DFT results

formula; symmetry; theory; bulk modulus [GPa]; lab value
VAu4; I4/m; r2SCAN meta-GGA; 147; -
CaMg5; P-62m; r2SCAN meta-GGA; 27; -
dolomite CaMg(CO3)2; -; r²SCAN+U; 99; bulk modulus = 94.1 GPa (dolomite, single crystal, high-pressure single-crystal X-ray diffraction)
La3Ga; Pm-3m; r2SCAN meta-GGA; 41; -
HoNiSi2; Cmcm; r2SCAN meta-GGA; 135; -
Fe2Ir; P4/mmm; r2SCAN meta-GGA; 228; -
LiNb3O8; P21/c; r2SCAN meta-GGA; 106; -
TbTiSi; P4/nmm; r2SCAN meta-GGA; 93; -
Sr2GaSi; Amm2; r²SCAN+rVV10; 41; -
BiInO4; Cmmm; r2SCAN meta-GGA; 157; -
Ti2GaN; P63/mmc; r²SCAN+rVV10; 176; bulk modulus = 189 GPa (hexagonal, fit to compression data up to about 50 GPa)
CeThN2; R-3m; r²SCAN+rVV10; 138; -